First-principles data

Calculations on TiPb2O6 (space group P-31m) with TM yield a formation enthalpy of -1.55 eV per atom.
As measured, GaN (P63mc) at ambient pressure has a volume of 11.52 Å³/atom (diffraction). With GFN1-xTB (tight binding), we obtain for tetragonal GaN (space group P42/mnm) (at a pressure of 12 GPa) a cell volume per atom of 12.2 A^3/atom.
With r²SCAN+D3(BJ), we obtain for tetragonal NbYO4 ([001] axis strained uniaxially by +0.75%) a static εr of 18.8.
Calculations on tetragonal PdHfSc2 (space group P4/mmm) with PBEsol yield a ΘD (elastic) of 286.6 K.
With HSE06, we obtain for rhombohedral ZnGdAsO (space group R-3m) a net magnetization of 1.75 μB per atom.
With MACE-MPA-0 (machine-learned potential), we obtain for tetragonal HgCa4O5 (space group I4/m) (remark: without LO-TO splitting) an ω_max(Γ) of 371 cm^-1.
Calculations on tetragonal AlSc4CuTe8 (space group P-42m) (with the lattice vectors of CuIn4AlTe8) with HSE06 yield a mean nearest-neighbor separation of 2.660 Å and an average of the 4 shortest interatomic distances from the Sc site of 2.786 Å.
Calculations on trigonal Ni2PtCo3 (space group P3m1) with RPA@PBEsol (remark: doubtful: it includes the strain energy of another functional's geometry) yield a formation enthalpy of 0.00 eV per atom.
With PET-OMat-S (machine-learned potential), we obtain for tetragonal HfZnSb (space group P4/nmm) a cell volume per atom of 21.5 A^3/atom.
Calculations on Hf3Te2 (space group I4/mmm) (+1.5% biaxial strain in the (001) plane, other dimensions held) with r²SCAN+D3(BJ) yield a mean nearest-neighbor separation of 2.956 Å, a distance from tellurium to the closest atom in its first coordination shell of 2.947 Å and a first-shell Te bond distance (max.) of 2.991 Å.
Calculations on tetragonal AlNiCo2 (space group P4/mmm) with EAM (force field) (remark: doubtful: it relaxed to a cell whose proportions differ from the given one's by over 8%; without LO-TO splitting) yield an ω_max(Γ) of 332 cm^-1.
Calculations on trigonal RhIrBaO6 (space group P312) (under uniaxial strain of +1% in the [0001] direction, other dimensions fixed) with r2SCAN yield a theoretical band gap of 0.00 eV.
Calculations on monoclinic Ba2CN2Br2 (space group C2/m) with PBEsol yield a formation enthalpy of -1.54 eV per atom.
Calculations on monoclinic Ca5B3O9F (space group Cm) (at a pressure of 8 GPa) with HSE06+BSE yield a lowest direct exciton binding energy of 0.964 eV and an index of refraction n at a wavelength of 589 nm accounting for electron-hole attraction of 1.763.
With PBEsol, we obtain for trigonal ordered Ba0.5Ca0.5CuP (space group P-3m1) a formation enthalpy of -0.84 eV per atom.
Calculations on orthorhombic ordered BaHf0.5Ti0.5RhP2 (space group C222) with r2SCAN (remark: without LO-TO splitting) yield an ω_max(Γ) of 361 cm^-1.
Calculations on trigonal ordered Na0.5Li0.5TaS2 (space group P-3m1) (ε_biax = -1% in the (0001) plane) with PBEsol yield a lowest ω_opt(Γ) (< 0 if imaginary) of 45.79 cm^-1.
Calculations on cubic AlLaBr6 (space group Fm-3m) with EV93 yield an average high-frequency dielectric constant of 3.342, a directionally averaged long-wavelength refractive index of 1.828 and a Δn (ne − no) of 0.000.
With PBEsol, we obtain for rhombohedral Mg3N2 (space group R-3c) (at a pressure of 8 GPa) a cell volume per atom of 11.3 A^3/atom.
Calculations on RhPtSi (space group F-43m) with LDA yield an elastic tensor component C44 of 59.77 GPa, an isotropic Poisson ratio (VRH) of 0.340, a longitudinal sound velocity vl (polycrystalline) of 5.423 km s⁻¹, a transverse wave speed cT in a polycrystalline solid of 2.667 km s⁻¹ and a ΘD (elastic) of 366.9 K.
With PBEsol, we obtain for tetragonal AuNb7 (space group P4/mmm) (at a pressure of 4 GPa) a density of electronic states g(E) within roughly 0.2 eV on either side of the Fermi level of 0.869 states/eV per atom.
Calculations on triclinic In2YCsBrCl5 (space group P1) with r2SCAN yield a transverse wave speed cT in a polycrystalline solid of 0.923 km s⁻¹ and a ΘD (elastic) of 92.50 K.
Calculations on Hf2ZrS2Se2Te2 (space group C2/m) with rVV10 yield a cell volume per atom of 27.3 A^3/atom.
Calculations on ZrNiZnAl (space group P-3m1) with BEEF-vdW yield a formation enthalpy of -0.43 eV per atom.